Q: What does MACE-MPA-0 (machine-learned potential) give for BeSnPSb (No. 9)?
A: The volume is 23.7 A^3/atom.

Q: What does r2SCAN+rVV10 give for ZrMoTe₄ (No. 8)?
A: The volume is 27.7 A^3/atom.

Task: estimate the r2SCAN+D3(BJ) result for LaLu3O4Bi4S8 (I4mm).
Answer: volume 21.3 A^3/atom

Task: estimate the PET-OMAD-S (machine-learned potential) result for Ca3Mg4Sc (P4/mmm).
Answer: volume 27.9 A^3/atom

Task: estimate the MEAM (force field) result for Co₄Pt (No. 87).
Answer: volume 12.2 A^3/atom

Q: What does Stillinger-Weber (force field) give for CdZn₄Se₃Te₂ (No. 5)?
A: The volume is 26.0 A^3/atom.

Task: estimate the PET-MAD-S 1.6 (machine-learned potential) result for Y3Sn3Ge (Cmcm).
Answer: volume 26.3 A^3/atom

Task: estimate the PBEsol result for Cs2Li3I5 (C2/m).
Answer: volume 37.3 A^3/atom

Q: What does HSE06 give for Y2Ni3InGe4 (P-4m2)?
A: The volume is 17.1 A^3/atom.

Task: estimate the MACE-MPA-0 (machine-learned potential) result for Ag₂SbTe₂Se (No. 36).
Answer: volume 32.8 A^3/atom

Task: estimate the PBEsol result for Hf₃Pd₃BiSb₂ (No. 189).
Answer: volume 19.5 A^3/atom

Q: What does r²SCAN give for ZnGa2SiAs4 (I-42m)?
A: The volume is 22.1 A^3/atom.

Task: estimate the PET-OMat-S (machine-learned potential) result for SrRuIrGa₂ (No. 119).
Answer: volume 19.7 A^3/atom

Task: estimate the r²SCAN result for Li₂NiCu₉ (No. 164).
Answer: volume 11.4 A^3/atom

Q: What does LDA give for K₄NiPdTe₄ (No. 12)?
A: The volume is 29.0 A^3/atom.

Q: What does CHGNet 0.3.0 (machine-learned potential) give for ScTa₄Fe₅ (No. 123)?
A: The volume is 14.4 A^3/atom.

Task: estimate the r²SCAN result for Au₄Zn (No. 166).
Answer: volume 16.9 A^3/atom

Task: estimate the r²SCAN result for Rh3NiGa2 (P4/mmm).
Answer: volume 13.2 A^3/atom

Q: What does r2SCAN+D3(BJ) give for HfZrGe₂ (No. 26)?
A: The volume is 18.2 A^3/atom.

Q: What does HSE06 give for Pt₄NiCo₅ (No. 65)?
A: The volume is 13.7 A^3/atom.

Q: What does PET-OMat-S (machine-learned potential) give for Co4In4Sn2BiSb (Pm)?
A: The volume is 20.4 A^3/atom.

Task: estimate the PBEsol result for V2MoAu (P4/nmm).
Answer: volume 14.5 A^3/atom

Q: What does r²SCAN give for Cs₂BaCd₂Se₄ (No. 12)?
A: The volume is 35.8 A^3/atom.

Task: estimate the r2SCAN+D3(BJ)-ATM result for Hf2Zr2Ta3NbSn4 (C2).
Answer: volume 20.8 A^3/atom

Q: What does PBEsol give for CsYbI3 (Pnma)?
A: The volume is 43.4 A^3/atom.

Task: estimate the PBEsol result for double perovskite Sr₂YTaO₆.
Answer: volume 13.9 A^3/atom
In experiments on Sr2YTaO6 (P21/c), the volume is 14.04 Å³/atom (293 K, diffraction).

Q: What does PET-OMAD-S (machine-learned potential) give for CaIrB (No. 12) (remark: doubtful)?
A: The volume is 17.5 A^3/atom.

Q: What does MACE-MPA-0 (machine-learned potential) give for KRbCo4Se4 (Cmmm)?
A: The volume is 21.0 A^3/atom.

Q: What does r²SCAN give for YScTi₂V₂Ir₄ (No. 21)?
A: The volume is 18.1 A^3/atom.

Task: estimate the PET-OMAD-S (machine-learned potential) result for AuCu₂InSn₄ (No. 164).
Answer: volume 21.5 A^3/atom

Q: What does HISS+SOC give for Ba2Ga3Ge (P6/mmm)?
A: The volume is 28.2 A^3/atom.

Q: What does HSE06 give for Li₂PbGeSe₄ (No. 121)?
A: The volume is 23.8 A^3/atom.